crystal	symmetry	system	lab value	functional	cell volume per atom [Å³/atom]
tetragonal W₈Al₃C	P422, No. 89	-	-	MS-PBEl	14.3
monoclinic ordered ScCuSTe₀.₅Se₀.₅	Cm, No. 8	-	-	HSE	21.1
orthorhombic ordered TiRh₂Si₀.₅Ge₀.₅	Cmmm, No. 65	under biaxial strain of -0.75% in the (001) plane	-	GGA-PBEsol	13.5
tetragonal ZrTiAs	I4/mmm, No. 139	pressurized to 5 GPa	-	r2SCAN+SOC	17.1
cubic RbBaAs	F4̄3m, No. 216	-	-	r²SCAN	42.0
tetragonal ordered LaW₂PbSi₀.₅Ge₀.₅C	I4mm, No. 107	-	-	r²SCAN	18.6
Ta6AgAu3	Amm2	-	-	r²SCAN	17.5
tetragonal ordered Ba₀.₅Sr₀.₅TaNO₂	I4mm, No. 107	-	-	r²SCAN	13.9
tetragonal Ca₄GeTe₅	I4, No. 79	-	-	optB88-vdW	31.7
tetragonal NiAu₃	I4/mmm, No. 139	-	-	EAM (force field)	15.6
tetragonal CdIn₅	P4/mmm, No. 123	-	-	HSE	26.0
tetragonal LaAl₂Sb	P4/mmm, No. 123	-	-	HSE	23.9
orthorhombic TaPd₂	Immm, No. 71	-	volume 15.36 Å³/atom (diffraction)	HSE	15.5
monoclinic RuCuAl₂	Cm, No. 8	-	-	GGA-PBEsol	13.1
tetragonal AgAlSiS₄	I4̄, No. 82	under biaxial strain of +1% in the (001) plane	-	MACE-MPA-0 (machine-learned potential)	22.6
rhombohedral Ca₂AuO₂Br	R3̄m, No. 166	under biaxial strain of -1.5% in the (0001) plane	-	r²SCAN	19.4
monoclinic Cd₄MgZnSe₅Te	Cm, No. 8	under biaxial strain of -1% in the (001) plane	-	N12	27.7
orthorhombic B₃P₂Sb	Imm2, No. 44	-	-	GGA-PBEsol	13.4
monoclinic Cd₃PBrI₂	Pm, No. 6	-	-	GGA-PBEsol	34.2
AuIn2	Fm-3m	-	volume 22.91 Å³/atom (diffraction)	r2SCAN-L	24.6
c-BP	-	-3.6% axial strain in the [001] direction	unstrained BP (F-43m): volume 11.68 Å³/atom (diffraction)	r²SCAN	11.4
monoclinic SnHgS₂	C2, No. 5	-	-	TM	23.2
chalcopyrite AgInS2	I-42d	-	volume 24.16 Å³/atom (diffraction)	PET-OMAD-S (machine-learned potential)	23.9
monoclinic BaSiSe₃	C2/m, No. 12	-	-	HSE	29.4